Calculated properties

Compound & Symmetry & Case & Method & Result & experiment \\
\hline
BiTaO4 & P-1 & Ge substituting for Bi (site 2 of 2), 1 in 4 & r²SCANh & calculated maximum bandgap in the neighbourhood of the Fermi energy 2.045 eV; calculated HOMO-LUMO energy gap ΔE$_{HL}$ 2.045 eV; total spin magnetic moment of the cell 1 Bohr magnetons; maximum spin magnetic moment on a single atom 0.204 Bohr magnetons & undoped BiTaO4 (P-1): band gap = 2.77 eV (powder, UV-visible diffuse reflectance) \\
Ru$_2$RhAl$_3$ & P4/mmm, tetragonal & - & PET-OMat-S (machine-learned potential) & mean atomic volume 14 A^3/atom & - \\